At the PET-MAD-S 1.6 (machine-learned potential) level, TiAu4 in I4/m (+2% biaxial strain in the (001) plane) shows an average volume per atom of 17.2 Å3/atom.

At the PET-OMat-S (machine-learned potential) level, Cu5Co2Ni5 in C2/m shows an average volume per atom of 11.2 Å3/atom.

According to HSE, Ti2VNi3 in R-3m has a DOS near EF (about ±0.2 eV) of 0.817 states/eV per atom.

According to M08-SO, PbV2O6 in Pmma has a theoretical bandgap energy of 3.88 eV. Experiment gives PbV2O6 (Pnma) a band gap of 2.6 eV.

At the rev-vdW-DF2 level, Ta2WVSe8 in P3m1 (on the lattice of Ta2WVS8) (remark: doubtful) shows a magnetization M of 0.06 μ_B/atom.

According to GGA-PBEsol, ordered In0.75Ga0.25N in R-3m has a theoretical Eg (direct) of 0.365 eV.

At the GW (G0W0 from PBEsol) level, rock-salt CdTe in Fm-3m (+1.5% biaxial strain in the (111) plane) shows a DOS near EF (about ±0.2 eV) of 0.418 states/eV per atom and an avg. Fermi velocity vF of 5.468 10⁵ m/s.

According to GGA-PBEsol, Ag9Li in Pmmm has a VRH shear modulus G of 35.77 GPa, an aggregate Young's modulus Y (VRH) of 96.22 GPa, a ν_VRH of 0.345, a longitudinal sound speed in the polycrystalline material of 3.914 km/s, an isotropic aggregate VS of 1.905 km/s and a Debye temperature (elastic) of 250.4 K.

According to MACE-MPA-0 (machine-learned potential), ErNiO2 in R-3m (remark: not the ground state) has a C44 of 21.92 GPa, a ν_VRH of 0.343, a longitudinal sound speed in the polycrystalline material of 4.833 km/s, an isotropic aggregate VS of 2.361 km/s and a Debye temperature (elastic) of 313.8 K.

At the GGA-PBEsol level, Ti4Ru3Cu in C2/m shows a DOS near EF (about ±0.4 eV) of 0.598 states/eV per atom and a relative energy vs. Pmmm ordering of 0.360 meV/atom.

At the DFT-LDA level, CdBi2S4 in R-3m shows an average volume per atom of 22.8 Å3/atom.

At the MACE-MPA-0 (machine-learned potential) level, FeRhPd in P4/nmm shows a VRH shear modulus G of 74.92 GPa, an aggregate Young's modulus Y (VRH) of 197.2 GPa, a C11 of 302.5 GPa, a C12 of 67.35 GPa, a C13 of 152.8 GPa and a C33 of 268.6 GPa.

According to rev-vdW-DF2, K2PdSe2 in Cmc21 (remark: doubtful) has a direction-averaged hole mass mh (harmonic mean) of 1.524 mₑ.

At the GGA-PBEsol level, CoCuAl in Imma shows a DOS near EF (about ±0.2 eV) of 0.628 states/eV per atom, a spin polarization near the Fermi level of -31.41 % and a maximum atom-resolved spin moment of 0.935 μB.

According to HSE12s, Mg4RhAu in Cmmm has a DOS near EF (about ±0.2 eV) of 0.328 states/eV per atom.

According to HSE, Cd3PbS4 in Pm-3m has a DOS near EF (about ±0.2 eV) of 0.075 states/eV per atom.